HSE06+D3 run on Ba2SCl2 (space group P-3m1) (remark: without LO-TO splitting) finished: top zone-centre optical mode = 196 1/cm
DFT-r2SCAN run on InBi (space group P4/nmm), +1.5% shear strain between [100] and [001] (remark: doubtful: it relaxed to a cell whose proportions differ from the given one's by over 8%; without LO-TO splitting) finished: top zone-centre optical mode = 137 1/cm
SevenNet-l3i5 (machine-learned potential) run on Li6OTe2 (space group Fm-3m) (remark: without LO-TO splitting) finished: top zone-centre optical mode = 510 1/cm
SevenNet-l3i5 (machine-learned potential) run on Ba2Nb2O7 (space group C2/m), at 8 GPa (remark: without LO-TO splitting) finished: top zone-centre optical mode = 852 1/cm
DFT-PBEsol run on Sr₃CaO₄ (space group No. 221), +0.5% uniaxial strain parallel to [001] (remark: without LO-TO splitting) finished: top zone-centre optical mode = 339 1/cm
DFT-r2SCAN run on Hf2V3Co (space group R-3m), +1% uniaxial strain along [11-20] (remark: without LO-TO splitting) finished: top zone-centre optical mode = 328 1/cm
DFT (LDA) run on B2 cesium iodide, under 2 GPa pressure (remark: without LO-TO splitting) finished: top zone-centre optical mode = 86 1/cm; vs measured: CsI (Pm-3m) at ambient pressure: highest zone-centre phonon = 63.7 cm⁻¹ (give or take 1.7)
BEEF-vdW run on L12 CrPt₃ (space group No. 221), (001) plane strained biaxially by +1.5% (remark: without LO-TO splitting) finished: top zone-centre optical mode = 189 1/cm
BEEF-vdW run on nickel monosilicide (space group No. 194) (remark: without LO-TO splitting) finished: top zone-centre optical mode = 344 1/cm; vs measured: NiSi (Pnma): highest zone-centre phonon = 398 cm⁻¹ (film, Raman scattering at room temperature)
PET-OMAD-S+D3(BJ) (machine-learned potential) run on wurtzite magnesium telluride, (0001) plane strained biaxially by -1.5% (remark: without LO-TO splitting) finished: top zone-centre optical mode = 282 1/cm
DFT-PBEsol run on silver indium telluride (space group No. 121), (110) plane strained biaxially by -1% (remark: without LO-TO splitting) finished: top zone-centre optical mode = 215 1/cm; vs measured: unstrained AgInTe2 (I-42d): highest zone-centre phonon = 168 cm⁻¹ (far-infrared reflectivity)
MACE-MPA-0 (machine-learned potential) run on K2Li2PtO4 (space group C2/m), +1% uniaxial strain along [001], other dimensions held (remark: without LO-TO splitting) finished: top zone-centre optical mode = 640 1/cm
DFT-PBEsol run on MnCr2SnO6 (space group R3) (remark: without LO-TO splitting) finished: top zone-centre optical mode = 597 1/cm
PET-MAD-S 1.6 (machine-learned potential) run on MgZr₂Rh (space group No. 99) (remark: without LO-TO splitting) finished: top zone-centre optical mode = 267 1/cm
PET-OMAD-S (machine-learned potential) run on barium thiosilicate (space group No. 40), in the Sr₂SiS₄ lattice (remark: without LO-TO splitting) finished: top zone-centre optical mode = 531 1/cm
DFT-r2SCAN run on KTlH₂Br₄ (space group No. 97) (remark: without LO-TO splitting) finished: top zone-centre optical mode = 834 1/cm
DFT-PBEsol run on Sn₂GeSi₇ (space group No. 44) (remark: without LO-TO splitting) finished: top zone-centre optical mode = 463 1/cm
HSE06+D3 run on beryllium sulfide (space group No. 164), (0001) plane strained biaxially by -3% (remark: without LO-TO splitting) finished: top zone-centre optical mode = 671 1/cm
DFT-PBEsol run on PdCo₈ (space group No. 139), (001) plane strained biaxially by +3% (remark: without LO-TO splitting) finished: top zone-centre optical mode = 268 1/cm
MACE-MPA-0 (machine-learned potential) run on LaPbO₂Br (space group No. 107) (remark: without LO-TO splitting) finished: top zone-centre optical mode = 407 1/cm
DFT-PBEsol run on B₅N₃PAs (space group No. 44) (remark: without LO-TO splitting) finished: top zone-centre optical mode = 1012 1/cm
DFT-r2SCAN run on V6Pd2CuAu (space group Amm2), -1% uniaxial strain along [001] (remark: without LO-TO splitting) finished: top zone-centre optical mode = 320 1/cm
DFT-r2SCAN run on Ag₅Al (space group No. 123), under 6 GPa pressure (remark: without LO-TO splitting) finished: top zone-centre optical mode = 272 1/cm
vdW-DF2 run on ZrRuCoAl (space group No. 216) (remark: without LO-TO splitting) finished: top zone-centre optical mode = 258 1/cm
DFT (LDA) run on Zn₂OCl₂ (space group No. 164) (remark: without LO-TO splitting) finished: top zone-centre optical mode = 412 1/cm
DFT-HSE06 run on Mg2Nb2S7 (space group C2/m) (remark: without LO-TO splitting) finished: top zone-centre optical mode = 453 1/cm
DFT-PBEsol run on CaNbNO2 (space group P4mm) (remark: without LO-TO splitting) finished: top zone-centre optical mode = 834 1/cm
MACE-MPA-0 (machine-learned potential) run on HfNi₄ (space group No. 87), in the TaNi₄ lattice (remark: without LO-TO splitting) finished: top zone-centre optical mode = 211 1/cm
DFT-PBEsol run on InGeSb (space group No. 198) (remark: without LO-TO splitting) finished: top zone-centre optical mode = 171 1/cm
DFT-r2SCAN run on TaRuCo (space group No. 194) (remark: without LO-TO splitting) finished: top zone-centre optical mode = 270 1/cm
DFT-PBEsol run on Al₂SSe₂ (space group No. 8) (remark: without LO-TO splitting) finished: top zone-centre optical mode = 424 1/cm
DFT-PBEsol run on CsVTe3 (space group C2221) (remark: without LO-TO splitting) finished: top zone-centre optical mode = 311 1/cm